DFT results

We ran PBE0-1/3 on AlNbO4 (No. 216) and found that its computed band gap is 8.12 eV. We ran GGA-PBEsol on CaCl2Cs2I2 (No. 139) (-1.5% uniaxial strain along [100]) and found that its computed band gap is 4.34 eV. We ran GGA-PBEsol on HfO4Sn (No. 113) (remark: doubtful: two programs disagree under PBEsol) and found that its mean lattice thermal conductivity at 300 K is 18.39 W/(m K), its lattice thermal conductivity along the c axis at 300 K is 22.10 W/(m K) and its mean lattice thermal conductivity at 300 K with a single isotope of each element is 18.63 W/(m K). We ran GGA-PBEsol on Ba2I2O2Zn (No. 12) and found that its energy of formation is -2.13 eV/atom. We ran GGA-PBEsol on Al2MoZn (No. 119) and found that its elastic constant C33 is 296.6 GPa, its elastic constant C44 is 109.5 GPa, its Poisson's ratio (Hill average) is 0.212, its longitudinal speed of sound in a polycrystal is 6.865 km/s, its transverse speed of sound in a polycrystal is 4.152 km/s and its elastic Debye temperature is 562.0 K. When NiSiTa (No. 216) (-1% biaxial strain in the (001) plane) is calculated with r2SCAN+rVV10, the resistivity times mean free path, ρλ (in the basal plane) is 9.293 10⁻¹⁶ Ω m², the resistivity times mean free path, ρλ (along c) is 9.583 10⁻¹⁶ Ω m², the energy relative to the unstrained cell is 2.914 meV/atom and the mean in-plane stress, positive in tension is -3.214 GPa. We ran SG4 on Ag2MgSiTe4 (No. 121) (-2% biaxial strain in the (100) plane) (remark: without LO-TO splitting) and found that its top optical phonon is 353 cm-1. We ran GGA-PBEsol on Heusler AlPd2Zr (No. 225) (+2% biaxial strain in the (001) plane) and found that its density of states within about 0.2 eV of the Fermi level is 0.681 states/eV per atom, its mean Fermi velocity is 3.870 10⁵ m/s, its energy relative to the unstrained cell is 4.127 meV/atom and its mean in-plane stress, positive in tension is 2.254 GPa. When Br4Si (No. 121) is calculated with r2SCAN+D3(BJ) (remark: without LO-TO splitting), the top optical phonon is 470 cm-1. We ran vdW-DF3-opt2 on CNNb4P2 (No. 164) and found that its energy of formation is -0.95 eV/atom. We ran DFT-LDA on CsLiSe (P-6m2) and found that its volume is 28.5 Å³/atom. When B4TaV (No. 71) is calculated with HSE, the computed band gap is 0.00 eV. We ran r²SCAN on ordered Sr0.5Ca0.5SnS2 (No. 10) and found that its mean distance from S to its 6 nearest neighbours is 2.940 Å. When bct Sn (I4/mmm) is calculated with GFN1-xTB (tight binding), the volume is 19.8 Å³/atom. When Sn (I4/mmm) is measured, the volume is 29.51 Å³/atom (diffraction). We ran PBEsol+D3 on AlIn2PSb2 (No. 119) and found that its energy of formation is -0.11 eV/atom. When CsMg4P3 (P4/mmm) is calculated with GGA-PBEsol, the computed smallest direct gap is 1.325 eV. When CuV (No. 65) (on the lattice of VIr) is calculated with r²SCAN, the density of states within about 0.2 eV of the Fermi level is 1.322 states/eV per atom and the mean Fermi velocity is 1.815 10⁵ m/s. We ran PET-OMAD-S (machine-learned potential) on AgCaCuSi2 (No. 22) and found that its volume is 17.2 Å³/atom. We ran GGA-PBEsol on AgCsF2 (No. 166) (on the lattice of RbAgF2) and found that its lowest optical phonon at the zone centre (negative if imaginary) is 70.50 cm⁻¹, its mean electronic relative permittivity is 2.651, its long-wavelength refractive index (mean over directions) is 1.628 and its birefringence (extraordinary less ordinary index) is -0.017. When CaYAg2Ge2 (P-3m1) is calculated with HSEsol, the elastic constant C33 is 76.50 GPa, the elastic constant C44 is 38.29 GPa, the Poisson's ratio (Hill average) is 0.236, the longitudinal speed of sound in a polycrystal is 4.427 km/s, the transverse speed of sound in a polycrystal is 2.603 km/s and the elastic Debye temperature is 310.1 K. When Ag2HgSiSe4 (I-42m) (+4.5% shear strain between [110] and [001]) is calculated with r²SCAN, the mean distance to the nearest neighbour is 2.426 Å, the shortest distance from Se to its first shell of neighbours is 2.286 Å and the longest distance from Se to its first shell of neighbours is 2.733 Å. When Cs2MgS4Si (No. 121) is calculated with GGA-PBEsol, the lowest optical phonon at the zone centre (negative if imaginary) is 34.60 cm⁻¹, the mean electronic relative permittivity is 4.232, the long-wavelength refractive index (mean over directions) is 2.057 and the birefringence (extraordinary less ordinary index) is 0.101. We ran r²SCAN on MgCd2ZnSTe3 (Amm2) (remark: without LO-TO splitting) and found that its top optical phonon is 287 cm-1. We ran r²SCAN on AgBa2CuS4 (No. 12) (on the lattice of Sr2AgCuS4) and found that its lowest optical phonon at the zone centre (negative if imaginary) is -63.87 cm⁻¹.